Calculated properties

When Co2 Ni1 Pd2 (I4mm) is calculated with MACE-MPA-0 (machine-learned potential), the formation energy is 0.00 eV atom⁻¹.
Experimentally, Pd2In (Pnma) has a formation enthalpy of -181.2 kJ/mol (powder, 320 K, liquid-tin solution calorimetry). We ran HSE on Pd2In (Pnma) (remark: doubtful: it includes the strain energy of another functional's geometry) and found that its formation energy is -0.72 eV atom⁻¹.